PBEsol predicts that Bi1 Cu1 O1 Te1 (space group P4/nmm) (remark: doubtful) has a DOS near EF (about ±0.2 eV) of 0.106 states/eV per atom.
LDA gives BaSrZr2O6 (space group Amm2) a calculated lowest direct band-gap energy E_dir of 3.424 eV.
revPBE+D3(BJ) gives Bi1 Cl1 Hg2 (space group R3m) a V/N of 32.9 Å3/atom.
LDA predicts that In3GaAl2P6 (space group P3m1) (+2.25% shear strain between [11-20] and [0001]) has a me* of 0.13 m0.
r2SCAN predicts that Co2 Ni1 Si6 (space group Cmcm) has a calculated electronic band gap of 0.00 eV.
PBE gives Co (space group Fm-3m) a DOS near EF (about ±0.2 eV) of 1.166 states/eV per atom, an average band velocity magnitude at EF of 3.766 10⁵ m/s, a spin polarization near EF of -73.69 %, a shear modulus (VRH average) of 104.5 GPa, an aggregate Young's modulus Y (VRH) of 269.9 GPa and a single-crystal elastic constant C11 of 297.9 GPa. In experiments on it, the Young's modulus is 199.7 GPa (β (fcc), 298 K) and the C11 is 225 GPa (298 K). In experiments on Co (P63/mmc), the shear modulus is 76.3 GPa.
PBE predicts that La4 O12 Ti3 (space group R-3) has a ΔHf of -3.30 eV atom⁻¹.
HSE06@PBE gives Hf3 O8 Zr1 (space group P-42m) ((001) plane strained biaxially by +0.8%) a calculated electronic band gap of 6.25 eV.